Q: What does PBEsol give for FePd(112̄0) surface (R3̄m) (4.0 Å thick film)?
A: The D(E) averaged from about 0.2 eV below to about 0.2 eV above E_F is 0.992 states/eV per atom and the spin polarization ratio near the Fermi energy is -65.48 %.

Q: What does rev-vdW-DF2 give for a substitutional chlorine impurity at the sulfur site (site 3 of 3) in ordered WS₁.₅Te₀.₅ (P3m1) (on 1 of 12 sublattice sites)?
A: The calculated maximum bandgap in the neighbourhood of the Fermi energy is 0.331 eV and the calculated HOMO-LUMO energy gap ΔE_HL is 0.000 eV.

Q: What does PBEsol give for a substitutional arsenic impurity at the selenium site in a sheet of ordered InSe₀.₅S₀.₅ (on 1 of 8 sublattice sites)?
A: The total spin magnetic moment of the cell is 1 μB and the largest local magnetic moment (spin contribution) is 0.213 μB.

Task: estimate the PBEsol result for the (11-20) surface of LiBC (P63/mmc) (8.2 Å film).
Answer: IP 4.54 eV

Task: estimate the r2SCAN result for a neutral W vacancy (site 1 of 2) in NaLaW2O8 (C2) (24-atom cell).
Answer: average outward relaxation of the first-neighbor shell around the defect -0.399 angstrom and maximum host-atom displacement 1.135 angstrom

Q: What does rigid-ion Morse (force field) give for Ca₂SnO₄(100) surface (Pbam) (8.6 Å thick film)?
A: The surface formation energy is 1.70 J/m^2.

Task: estimate the r2SCAN result for a substitutional bismuth impurity at the lead site in a sheet of PbFI (in-plane biaxial strain ε = +1.5%, substitution fraction 1/8) (remark: doubtful: it includes the strain energy of another functional's geometry).
Answer: substitution energy 1.83 eV

Task: estimate the PBEsol result for LiCu₂F₅(001) surface (Cmcm) (4.9 Å thick film).
Answer: nearest-neighbor distance averaged over all atoms 1.873 angstrom, vertical distance between the film's topmost and bottommost nuclei 3.072 angstrom and minimum distance between any two atoms 1.799 angstrom

Q: What does LDA give for body-centered tetragonal Sn(110) surface (I4/mmm) (5.0 Å thick film)?
A: The E_vac − E_F is 4.55 eV.
When Sn (phase not stated) is measured, the work function is 4.4 eV (value at 0 K).

Task: estimate the PBE result for MgCdZn2O4 (Cm).
Answer: hole effective mass (harmonic mean over directions) 0.587 m0, shear modulus (VRH average) 32.94 GPa and aggregate Young's modulus Y (VRH) 90.06 GPa

Task: estimate the PBE result for ordered TaAs₀.₅P₀.₅(112̄0) surface (P6̄m2) (10.1 Å thick film).
Answer: D(E) averaged from about 0.2 eV below to about 0.2 eV above E_F 0.484 states/eV per atom

Task: estimate the PBE result for B20 CoSi (P213).
Answer: a 4.441 angstrom, density 6.599 g/cm^3, nearest-neighbor distance averaged over all atoms 2.323 angstrom and minimum distance between any two atoms 2.323 angstrom
As measured, it has a = 4.438 Å (cubic chiral CoSi (B20)) and a density of 6.6 g/cm³ (cubic).